Simulation summary

Within DFT (r2SCAN), the (10-12) surface plane of hexagonal CaLaAl in P6$_3$/mmc is found to have an E$_{vac}$ − E$_F$ of 3.1 eV.
Within PBE0, monoclinic Ba$_4$CaZnSi$_8$B$_4$O$_{28}$ in Cm is found to have a formation energy of -2.9 eV per atom.
Within DFT (r2SCAN), trigonal AGS (AgGaS$_2$) in P3m1 is found to have a magnetization M of 0.0 μB per atom.
When SrTe (Fm-3m) is measured, the smallest direct gap is 3.6 eV (optical spectroscopy). Within hybrid DFT (HSE06), rock salt strontium telluride is found to have a calculated VBM–CBM gap of 2.4 eV.
The (31-2) surface of Hg2InBi5 in Cm was studied in r2SCAN+rVV10 (remark: perhaps lowered by a distortion), where its surface energy γ equals 0.4 J/m^2.
2H-silicon carbide in P6$_3$mc was studied in a search for surface states (r2SCAN), where its calculated extent of unoccupied surface states into the band gap equals 0.80 eV, its calculated in-gap extent of occupied surface states above the bulk VBM equals 0.03 eV and its calculated combined extension of occupied and unoccupied surface states into the gap equals 0.82 eV.
Within hybrid DFT (HSE06), MgMoO4 in P-1 is found to have a magnetization M of 0.0 μB per atom.
monoclinic Mn$_3$FeGe$_2$ in Cm was studied in DFT (r2SCAN), where its formation energy equals -0.1 eV per atom.
Within hybrid DFT (HSE06), monoclinic titanium nitrate (Ti(NO$_3$)$_4$) in P2$_1$/c is found to have a calculated VBM–CBM gap of 4.7 eV.
tetragonal LiRuSn$_4$ in I4/mcm was studied in r2SCAN+rVV10, where its bulk modulus B equals 83 GPa.
Within DFT (r2SCAN), Sb at infinite dilution in tetragonal TiNbN$_2$ in P4/mmm is found to have a ΔH$_{sol}$(Sb on N site) of 6.88 eV, a heat of solution of antimony on the nitrogen sublattice at the solubility limit of 7.12 eV and a ΔV per Sb-for-N substitution of 20.8 Å^3.
monoclinic AuHf$_8$Ti$_{15}$O$_{48}$ in Cm was studied in DFT (r2SCAN), where its calculated density equals 6.21 g/cc, its formation energy with respect to competing phases equals 71 meV per atom and its cohesive energy per atom equals 6.90 eV per atom.
orthorhombic CsNaTiO$_3$ in Cmcm was studied in DFT (r2SCAN), where its volume equals 16 Å3/atom.
Within r2SCAN+rVV10, the (111) surface plane of cubic Gd$_3$TlO in Pm-3m is found to have an E$_{vac}$ − E$_F$ of 3.6 eV.
Zr5Ge3B in P63/mcm was studied in DFT (r2SCAN), where its calculated density equals 7.01 g/cc, its cohesive energy per atom equals 6.05 eV per atom and its density of states at the Fermi level equals 0.545 per eV per atom.
chalcopyrite copper gallium telluride was studied in r2SCANh, where its volume equals 27 Å3/atom.